First-principles data

Crystal, Space group, Case, Theory, Remark, Result, expt.
C10H4Cl4N2O2, C2/c, at p = 4.5 GPa, HSE06+D3(BJ), -, theoretical lowest direct bandgap 3.483 eV, -
CaCdO2, P4/nmm, -, HSE06, -, theoretical lowest direct bandgap 3.117 eV, "Cd0.5Ca0.5O (alloy, Fm-3m): optical gap 2.83 eV"
Ba2Cu2HfS5, C2/m, -, HSE06, -, theoretical lowest direct bandgap 1.429 eV, -
AsCdNaO4, I-4, -, r2SCAN+SOC, -, theoretical lowest direct bandgap 3.183 eV, -
AuInMg2S4, I-42m, under biaxial strain of +2% in the (001) plane, PBE0-1/3, -, theoretical lowest direct bandgap 3.446 eV, -
ClNa, R3m, constrained to the AgCl lattice, HLE17, -, theoretical lowest direct bandgap 7.043 eV, "unstrained ClNa (rock salt, Fm-3m): band gap 8.75 eV (mostly low-temperature values)"
Ge4N8PbSi, I-4, -, r2SCAN, -, theoretical lowest direct bandgap 1.647 eV, -
CuSe6Y3, P-1, -, HISS, doubtful, theoretical lowest direct bandgap 0.698 eV, -
4H-SZn, -, -3% strain applied along the [1-100] axis, B3PW91, -, theoretical lowest direct bandgap 3.535 eV, "unstrained SZn (4H, P63mc): band gap 3.85 eV"
AgCu2AsSe4, I-42m, on the lattice of AgCu2SbSe4, HSE06, doubtful, theoretical lowest direct bandgap 0.510 eV, -
Al2BaHfO6, P4/mmm, -, WC, -, theoretical lowest direct bandgap 2.512 eV, -
B2Br3I3, Pm, at p = 8 GPa, vdW-DF3-opt1, -, theoretical lowest direct bandgap 1.926 eV, -
HgSe2SnTe2Zn2, P1, -, GLLB-SC, -, theoretical lowest direct bandgap 1.714 eV, -
Pb3Nb2O8, R-3m, on the lattice of Ba3Nb2O8, HSE06, -, theoretical lowest direct bandgap 4.431 eV, -
Br4CaSn, C2/m, -, DD-RSH-CAM, -, theoretical lowest direct bandgap 4.204 eV, -
vacancy-ordered double perovskite Br6Cs2Sn, Fm-3m, -, r2SCAN, -, theoretical lowest direct bandgap 1.821 eV, -
AsF6Rh, R-3, -, TPSSh, -, theoretical lowest direct bandgap 2.791 eV, -
AlGa3Li4O8, P1, -, HSE12, -, theoretical lowest direct bandgap 5.992 eV, -
Rb3RhH6, Fm-3m, at 3 GPa, TPSS, -, theoretical lowest direct bandgap 3.475 eV, -
Ba2LaO6Ta, C2/m, +1% strain applied along the [100] axis, mBJ, -, theoretical lowest direct bandgap 4.958 eV, -
AlNbO4, Cmcm, -, QSGW, -, theoretical lowest direct bandgap 6.931 eV, -
MoSeTe, P-3m1, -, HSE06+D3(BJ), -, theoretical lowest direct bandgap 0.828 eV, -
C2N2O6S2, C2/c, at p = 1.5 GPa, HSE06+D3(BJ), -, theoretical lowest direct bandgap 5.352 eV, -
Li2O7Si3, Pbcm, +1.6% strain applied along the [100] axis, DD-r2SCANH, -, theoretical lowest direct bandgap 9.864 eV, -
O4PtSe, Cmcm, constrained to the NiSeO4 lattice, HSE06, -, theoretical lowest direct bandgap 1.841 eV, -
CH4N2O, Pnma, at p = 4 GPa, HSE06+D3, doubtful: two programs disagree under rVV10, theoretical lowest direct bandgap 6.773 eV, -
IrAuS4, P2/m, +2.25% biaxial strain in the (001) plane, ωB97X, -, theoretical lowest direct bandgap 6.112 eV, -
CdSeSnTe, P6_3mc, constrained to the SnZnSeTe lattice, r2SCANh, -, theoretical lowest direct bandgap 1.332 eV, -
F6NO2V, C2/m, -, DD-RSH-CAM, -, theoretical lowest direct bandgap 8.431 eV, -
InAl6P7, R3m, +1% uniaxial strain along [11-20], HSE06, -, "theoretical lowest direct bandgap 2.798 eV; ΔE vs. the undeformed cell 0.826 meV/atom; uniaxial stress (+ tensile, − compressive) 1.264 GPa", -
AuF6P, Fm-3m, -, PBEsol, -, theoretical lowest direct bandgap 1.188 eV, -
CsHSb, C2/m, -, r2SCAN50, -, theoretical lowest direct bandgap 3.074 eV, -